Q: What does r2SCAN give for Sb2Ti (I4/mcm)?
A: The cell volume per atom is 21.7 Å^3/atom.
As measured, it has a volume of 21.42 Å³/atom (293 K, diffraction).

Q: What does r2SCAN give for AcGaO3 (Pm-3m)?
A: The enthalpy of formation is -2.96 eV/atom.